Crystal & Space group & Case & Method & Remark & Result & experiment \\
\hline
HgTe & F-43m & - & DFT-PBE & - & energy relative to the P3121 phase -58.73 meV per atom & - \\
TiVN2 & Pmm2 & - & DFT-r2SCAN & - & volume per atom 9.1 Å^3/atom & - \\
IrO2 & P42/mnm & -2.4% uniaxial strain along [100] & DFT (LDA) & - & density of states N(E) averaged over approximately E$_F$ ± 0.2 eV 0.500 states/eV per atom & - \\
TiCs$_2$Cl$_3$Br$_3$ & R3m, No. 160 & pressurized to 1.5 GPa & DFT-HSE06 & - & calculated E$_{gap}$ 2.71 eV & - \\
TaNb3Mo2C3 & P3m1 & - & DFT-PBEsol & doubtful: it includes the strain energy of another functional's geometry & formation energy per atom -0.45 eV per atom & - \\
Pb3SSeTe & Cm, No. 8 & - & PET-OMAD-S (machine-learned potential) & without LO-TO splitting & highest-frequency Γ mode without LO–TO splitting 167 cm⁻¹ & - \\
ZrSSe & - & nanosheet & DFT-PBEsol & - & calculated E$_{gap}$ 0.56 eV & - \\
PbZn$_5$Se$_6$ (lead zinc selenide) & P3m1, No. 156 & - & DFT-PBE & - & ρ 5.404 g cm⁻³; avg. NN distance r$_{NN}$ 2.522 Å; unit-cell edge length a 4.090 Å; lattice constant c 21.38 Å; average Zn-site bond length (4 nearest neighbors) 2.498 Å & - \\
NbWSe$_4$ (niobium tungsten selenide) & - & nanosheet & DFT-PBEsol & - & density of states N(E) averaged over approximately E$_F$ ± 0.2 eV 0.588 states/eV per atom & - \\
Zr$_2$NbV$_2$Re intermetallic & C2/m, No. 12 & - & PET-MAD-S 1.6 (machine-learned potential) & without LO-TO splitting & highest-frequency Γ mode without LO–TO splitting 280 cm⁻¹ & - \\
half-Heusler LuNiBi & F-43m & - & DFT-r2SCAN & - & volume per atom 21.5 Å^3/atom & - \\
TaNbP2 & Imm2 & +2% biaxial strain in the (001) plane & PET-OMAD-S (machine-learned potential) & without LO-TO splitting & highest-frequency Γ mode without LO–TO splitting 373 cm⁻¹ & - \\
Ti$_4$CoSn$_2$ intermetallic & I4/mcm, No. 140 & - & DFT-PBE & - & formation energy per atom -0.33 eV per atom & - \\
rock-salt cesium chloride & Fm-3m, No. 225 & - & PBE+D3(BJ) & - & average electron effective mass 0.42 m0 & - \\
CrFe3Ge8 & C222 & - & DFT-PBEsol & - & net magnetic moment μ 0.34 Bohr magnetons per atom & - \\
SnPbGa2P2As2 & Cm & - & DFT-PBEsol & - & density of states N(E) averaged over approximately E$_F$ ± 0.4 eV 0.339 states/eV per atom & - \\
bixbyite Al2O3 & Ia-3 & - & PET-MAD-S 1.6 (machine-learned potential) & - & volume per atom 8.8 Å^3/atom & Al2O3 (R-3c): volume 8.47 Å³/atom (diffraction) \\
PtHfS$_2$Se$_2$ & Imm2, No. 44 & - & DFT-PBE & - & average electron effective mass 0.40 m0 & - \\
WMo$_2$C$_3$ (tungsten molybdenum carbide) & P-6m2, No. 187 & uniaxial [1-100] strain of +1% & DFT-r2SCAN & - & volume per atom 10.5 Å^3/atom & - \\
FeNiSn$_2$ intermetallic & P6/mmm, No. 191 & pressurized to 6 GPa & PW91 & - & net magnetic moment μ 0.44 Bohr magnetons per atom & - \\
VMoN$_2$ (vanadium molybdenum nitride) & P4/mmm, No. 123 & pressurized to 3 GPa & DFT-PBEsol & - & relative volume variation -0.880 % & - \\
Na$_2$Ge$_2$Se$_5$ & Cmcm, No. 63 & [010] axis strained by -2.4%, remaining dimensions unchanged & DFT-PBEsol & - & energy difference ΔE with respect to the unstrained lattice 1.691 meV per atom; uniaxial tensile stress (negative in compression) -0.653 GPa & - \\
Mo$_2$Ru$_3$Co intermetallic & Cm, No. 8 & uniaxial [010] strain of +0.8% & DFT-PBE & - & d$_{max}$ from Co to its first coordination shell 2.766 Å; average strain perpendicular to the loading direction -0.237 % & - \\
Ge$_5$SSe$_2$Te$_2$ & Cm, No. 8 & ε$_{biax}$ = -4.5% in the (001) plane, all other strains zero & PET-OMAD-S (machine-learned potential) & - & energy difference ΔE with respect to the unstrained lattice 30.45 meV per atom; average of the two in-plane principal stresses (tension taken as positive) -5.124 GPa & - \\
Cs2SrSiO4 & P-3m1 & - & DFT-PBEsol & - & calculated E$_{gap}$ 0.00 eV & - \\
In$_3$GaSe$_4$ (indium gallium selenide) & I-42m, No. 121 & +0.5% equibiaxial strain in (001) & DFT (LDA) & - & unit-cell edge length a 7.843 Å; lattice constant c 6.425 Å; ρ 6.134 g cm⁻³; avg. NN distance r$_{NN}$ 2.642 Å; distance from indium to the closest atom in its first coordination shell 2.588 Å; d$_{max}$ from In to its first coordination shell 3.379 Å & - \\
Fe$_3$AlO$_6$ (iron aluminum oxide) & R3, No. 146 & - & rigid-ion Morse (force field) & without LO-TO splitting & highest-frequency Γ mode without LO–TO splitting 878 cm⁻¹ & - \\
Mg$_2$HgZnTe$_4$ (magnesium mercury zinc telluride) & Cm, No. 8 & - & PBE+D3 & - & m$_h$* (harmonic average over directions) 0.309 m0 & - \\
LaAgO2 & R-3m & - & DFT-PBEsol & without LO-TO splitting & highest-frequency Γ mode without LO–TO splitting 580 cm⁻¹ & - \\
PbTiCl$_6$ (lead titanium chloride) & R3, No. 146 & +1% equibiaxial strain in (0001) & rev-vdW-DF2 & doubtful & lattice constant c 16.40 Å & - \\
HgZnS2 & P3m1 & - & HSE06@PBE & - & calculated E$_{gap}$ 1.45 eV & - \\
LaCrGe$_3$ (lanthanum chromium germanide) & P6$_3$/mmc, No. 194 & uniaxial [11-20] strain of -1.5% & DFT-PBE & - & average strain perpendicular to the loading direction 0.352 % & - \\